When a two-dimensional crystal of Cl6 Si1 Zn1 is calculated with PBEsol, the mean electron effective mass is 2.46 m_e.
We ran PBEsol on the (100) surface plane of Co2 Fe3 Pt1 in P2/m, no. 10 (thickness t = 6.3 Å) and found that its density of states within about 0.2 eV of the Fermi level is 0.715 states/eV per atom, its spin polarisation near the Fermi level is -60.27 % and its largest spin moment on one atom is 2.893 μB.
When a Sb-on-As substitution (Sb_As) in ordered GaAs0.25P0.75 in P-43m, no. 215 (substituted fraction x = 1/4) is calculated with AM05 (remark: doubtful: it includes the strain energy of another functional's geometry), the substitution energy is 0.80 eV.
We ran PBEsol on YLuO3 in P63/mmc and found that its computed smallest direct gap is 3.094 eV.
We ran PET-OMAD-S (machine-learned potential) on the (110) surface plane of zinc-blende InN (thickness t = 14.3 Å) and found that its surface energy is 1.45 J/m2.
When a C-on-N substitution (C_N) (next to 3 Al and 3 Y) in ordered YSc0.5Al0.5N2 in R-3m, no. 166 (substituted fraction x = 1/16) is calculated with LDA, the net spin moment of the cell is 0.969 μB and the largest spin moment on one atom is 0.348 μB.
When the (100) surface plane of Ge1 Li2 Pb1 S4 in I-42m, no. 121 (thickness t = 13.0 Å) is calculated with r2SCAN, the surface energy is 0.45 J/m2.
When a two-dimensional crystal of Pb1 Se1 in Cmcm, no. 63 (layer count 2) is calculated with PBE, the computed band gap is 1.11 eV. Experiment gives bulk Pb1 Se1 (phase not stated) a band gap of 0.26 eV (direct, at L point).
When the (11-20) surface plane of ordered Cd0.5Zn0.5S0.5Se0.5 in P3m1, no. 156 (thickness t = 4.1 Å) is calculated with MACE-MPA-0 (machine-learned potential), the surface energy is 0.23 J/m2.
When Cs1 I3 Sr1 in P1, no. 1 is calculated with PBE, the formation energy is -1.78 eV/atom.
When the (100) surface of SnGe in Pmma (10.8 Å film, hydrogen-capped) is calculated with LDA, the computed smallest direct gap is 0.480 eV.
We ran PBE on the (110) surface plane of zinc-blende InP (thickness t = 16.9 Å) and found that its mean distance to the nearest neighbour is 2.563 Å, its distance between the film's outermost nuclei is 15.21 Å and its shortest distance between two atoms is 2.540 Å.
When the (110) surface of anatase HfO2 in I41/amd (5.7 Å film) is calculated with PBE, the computed band gap is 3.81 eV. Experimentally, bulk HfO2 (monoclinic, P21/c) has a band gap of 5.7 eV.
When F6 K1 Rb1 Zr1 in P-3m1, no. 164 is calculated with PET-MAD-S 1.6 (machine-learned potential), the elastic constant C44 is 15.53 GPa, the highest zone-centre vibration of the computed cell is 572.9 cm⁻¹, the Poisson's ratio (Hill average) is 0.269, the longitudinal speed of sound in a polycrystal is 3.720 km/s, the transverse speed of sound in a polycrystal is 2.093 km/s and the elastic Debye temperature is 272.5 K.
When the (010) surface of AlH3 in Pnnm (11.0 Å film) is calculated with HSE06+D3(BJ), the computed smallest direct gap is 4.060 eV. Measurements on bulk AlH3 (R-3c) find an optical gap of 3.72 eV (powder, UV-vis diffuse reflectance absorption edge).
When a neutral missing Ni atom (v_Ni) (4-fold site) in Ni2 P1 in P31m, no. 157 (supercell of 27 atoms) is calculated with r2SCAN, the density of states within about 0.4 eV of the Fermi level is 0.537 states/eV per atom.
When the (100) surface plane of ordered Hf0.6Zr0.4N in C2/m, no. 12 (thickness t = 14.0 Å) is calculated with PBE, the surface energy is 2.42 J/m2.
We ran r2SCAN on ordered BeTe0.5Se0.5 in P-4m2, no. 115 and found that its highest zone-centre vibration of the computed cell is 590.6 cm⁻¹.
When a C-on-N substitution (C_N) (site 1 of 2) in wurtzite-derived MgGeN2 (substituted fraction x = 1/16) is calculated with r2SCAN+rVV10, the net spin moment of the cell is 1 μB and the largest spin moment on one atom is 0.367 μB.
We ran HSE06 on the (0001) surface plane of β-Sn3N4 (thickness t = 5.2 Å) and found that its computed smallest direct gap is 1.133 eV. In experiments on bulk Sn3N4 (Fd-3m), the band gap is 1.6 eV (powder, soft X-ray absorption and emission spectroscopy).
We ran PBE on the (10-10) surface of Hf2InC MAX phase in P63/mmc (8.6 Å film) and found that its mean distance to the nearest neighbour is 2.446 Å, its distance between the film's outermost nuclei is 7.981 Å and its shortest distance between two atoms is 2.194 Å.
We ran LDA on the (110) surface of HfTiN2 in P4/mmm (4.4 Å film) (remark: doubtful: it includes the strain energy of another functional's geometry) and found that its surface energy is 1.81 J/m2.
We ran r2SCAN on a sheet of InGaS2 (remark: doubtful) and found that its ionization energy is 6.77 eV.
When an As-on-S substitution (As_S) in rock-salt MgS in Fm-3m, no. 225 (substituted fraction x = 1/27) is calculated with PBE+D3, the net spin moment of the cell is 1 μB and the largest spin moment on one atom is 0.637 μB.
We ran LDA on the (11-20) surface plane of ordered Ga0.5Al0.5N in P3m1, no. 156 (thickness t = 6.3 Å) and found that its electron affinity is 3.86 eV.
We ran PBEsol on the (10-10) surface plane of As1 Sr1 in P-62m, no. 189 (thickness t = 7.1 Å) (remark: doubtful) and found that its density of states within about 0.2 eV of the Fermi level is 0.488 states/eV per atom.
When As3 Sb1 in R3m, no. 160 is calculated with AM05, the volume is 24.0 Å³/atom.
We ran r2SCAN+D3(BJ) on C1 N1 Ta2 in P3m1, no. 156 and found that its density of states within about 0.4 eV of the Fermi level is 0.492 states/eV per atom.
When Ta in Im-3m, no. 229 is calculated with PBE, the volume is 18.3 Å³/atom. Experiment gives it a volume of 18.01 Å³/atom (diffraction).
When the (11-20) surface plane of C1 Ge1 Si2 in P3m1, no. 156 (thickness t = 7.0 Å) is calculated with PBEsol, the mean distance to the nearest neighbour is 1.982 Å, the distance between the film's outermost nuclei is 6.886 Å and the shortest distance between two atoms is 1.801 Å.
When ordered Si2.5Ge0.5C2 in Cm, no. 8 is calculated with PET-OMAD-S (machine-learned potential), the bulk modulus is 173 GPa.
When the (001) surface plane of Hf1 Se2 in P2_1/c, no. 14 (thickness t = 12.9 Å) is calculated with r2SCAN, the ionization energy is 5.57 eV.